Calculated properties

According to HSE06, a (110)-oriented surface of Ir3InAl2 [P4/mmm] (film thickness 4.2 Å) (remark: doubtful: it includes the strain energy of another functional's geometry) has a surface energy of 2.26 J/m². At the r2SCAN+rVV10 level, a (11-20)-oriented surface of MoGeO2 [R-3m] (film thickness 8.4 Å) shows a density of states within about 0.2 eV of the Fermi level of 0.278 states/eV per atom. According to PBEsol, a (11-20)-oriented surface of RhSn [P6_3/mmc] (film thickness 7.8 Å) has a computed band gap of 0.00 eV. According to PET-OMat-S (machine-learned potential), a (001)-oriented surface of CaPd4Ge2 [P4_2/mnm] (film thickness 9.6 Å) has a surface energy of 1.18 J/m². According to rVV10, a nanosheet of SnSSe [C2/m] (2 layers thick) has an ionization potential of 6.26 eV. At the PBEsol level, Ba2ScBiO6 [R-3] shows a formation energy of -2.56 eV per atom. According to r2SCAN, the (100) surface of Sc2PdSi2 [P4/mbm] (6.3 Å film) has a mean distance to the nearest neighbour of 2.576 Å, a distance between the film's outermost nuclei of 5.203 Å and a shortest distance between two atoms of 2.419 Å. According to r2SCAN+SOC, Pt_Ag (next to 12 Ag) in Ag2Al [P4/nmm] (1 out of 16) (remark: doubtful) has a density of states within about 0.4 eV of the Fermi level of 0.359 states/eV per atom. At the PET-MAD-S 1.6 (machine-learned potential) level, TaNb2Mo5 [I4/mmm] shows a bulk modulus of 165 GPa. At the rev-vdW-DF2 level, a nanosheet of TiBi [P4/nmm] (2 layers thick) shows a cleavage energy of 0.40 J/m². According to MACE-MPA-0 (machine-learned potential), Pb3Zn2S5 [C2/m] has a shear modulus (Hill average) of 14.15 GPa, a Young's modulus (Hill average) of 36.63 GPa, a Poisson's ratio (Hill average) of 0.294, a longitudinal speed of sound in a polycrystal of 2.874 km/s, a transverse speed of sound in a polycrystal of 1.553 km/s and an elastic Debye temperature of 174.6 K. According to HISS, GeSi2 [Amm2] has a computed widest gap near the Fermi level of 1.120 eV and a computed gap between filled and empty levels of 1.120 eV. At the HSE06 level, BaCu2GaS4 [I-42m] shows a density of states within about 0.2 eV of the Fermi level of 0.396 states/eV per atom. At the HLE16 level, a neutral Mn-on-Ca antisite in a sheet of Ca2MnI6 (36-atom cell) shows a net spin moment of the cell of 25 μB and a largest spin moment on one atom of 4.621 μB. According to r2SCAN+D3(BJ), a sheet of BaRh2F12 [P-1] (2 layers) has a net magnetic moment of 0.27 μB per atom. At the r2SCAN level, neutral Sr_i in SrPd4Si2 [P4_2/mnm] (28-atom cell, chemical potentials of the pure elements) (remark: doubtful: the cell, or its vacuum, may be too small for this result) shows a formation energy of 3.26 eV. According to r2SCAN, Sc_Zr (6-fold site) in hexagonal ZrO (16.7% Sc substitution) has a density of states within about 0.4 eV of the Fermi level of 0.298 states/eV per atom. At the HSE06 level, Ge substituting for Bi in RbInBiH [R3m] (1 in 8) shows a computed widest gap near the Fermi level of 0.433 eV and a computed gap between filled and empty levels of 0.000 eV. At the r2SCAN+rVV10 level, PtTe [R-3m] shows a lattice constant a of 3.964 Å and a lattice constant c of 20.22 Å. Experiment gives it a = 3.963, c = 19.98 Å (diffraction). According to HSE06, Mg_Ca in Ca2PdCuP2 [P-6m2] (1 out of 18) (remark: doubtful) has a substitution energy of 1.25 eV. At the PBEsol level, Cd substituting for Na in NaBaGaF6 [P312] (1 in 6) shows a net spin moment of the cell of 1 μB and a largest spin moment on one atom of 0.260 μB. At the PBEsol level, In substituting for Ga (site 1 of 2) in Mg2Ga [P31c] (1 in 18) shows a density of states within about 0.4 eV of the Fermi level of 0.344 states/eV per atom. At the LDA level, a nanosheet of Hf2PSe2 [R-3m] (layer number N = 1) shows a cleavage energy of 0.30 J/m². At the HISS level, the (010) surface of Ca2AgCu2 [C2/c] (11.1 Å film) shows a computed band gap of 0.00 eV. According to vdW-DF-cx, a (110)-oriented surface of MgHf4Zn [P4/mmm] (film thickness 8.9 Å) has a density of states within about 0.2 eV of the Fermi level of 1.057 states/eV per atom. According to PBEsol, Ta substituting for Zr in Sc4ZrRh5 [P4/mmm] (1 in 4) has a density of states within about 0.4 eV of the Fermi level of 0.595 states/eV per atom. At the BEEF-vdW level, Ba4MgCd3 [Im-3m] shows a density of states within about 0.4 eV of the Fermi level of 0.917 states/eV per atom, a shear modulus (Hill average) of 11.55 GPa, a Young's modulus (Hill average) of 28.70 GPa, an energy of mixing from BaMg and BaCd in the Pmma structure of 4.325 meV/atom, a Poisson's ratio (Hill average) of 0.242 and a longitudinal speed of sound in a polycrystal of 2.677 km/s. According to optB86b-vdW, the (11-20) surface of NbCu2 [P6/mmm] (6.4 Å film) has a density of states within about 0.2 eV of the Fermi level of 0.868 states/eV per atom. At the HSE12s level, a (11-20)-oriented surface of PbMn2Cl6 [P-31m] (film thickness 9.7 Å) shows an ionization potential of 7.68 eV. At the r2SCAN level, CoRhAs2S2 [P21] (remark: doubtful) shows a mean electron effective mass of 3.59 electron masses. At the PBEsol level, a neutral Ti vacancy in CaIn2TiO6 [R3] (40-atom cell) shows a net spin moment of the cell of 4 μB and a largest spin moment on one atom of 0.548 μB. According to PBEsol, Gd2Ni12As7 [P-6] has a lattice constant a of 9.239 Å and a lattice constant c of 3.800 Å.